Computed values

Task: estimate the r²SCAN+D4 result for AuCu3-type TmPt3 (remark: 4f moments left out).
Answer: magnetization M 0.00 μ_B/atom

Q: What does DFT-HSE06 give for orthorhombic perovskite lanthanum gallate (r2SCAN-optimized structure)?
A: The computed energy band gap is 5.42 eV.
When it is measured, the band gap is 4.4 eV.